Pt2MoTi (Pmma, no. 51) was studied in r2SCAN, where its atomic volume equals 15.2 Å³/atom.
antimony phosphate (SbPO4) (P4/nmm, no. 129) was studied in r2SCAN+rVV10, where its magnetization M equals 0.00 μB per atom.
chromium tantalate (CrTaO4) (Pmmm, no. 47) was studied in HSE06, where its computed electronic band gap equals 0.00 eV. Measurements on CrTaO4 (alloy, P42/mnm) find a band gap of 2.82 eV (UV-vis diffuse reflectance).
Within r2SCAN, Mn3Co4Pd (Amm2) is found to have a density of 8.37 g/cc, an energy relative to competing phases of 100 meV/atom, an atomisation energy per atom of 4.24 eV per atom and a N(EF) of 0.33 per eV per atom.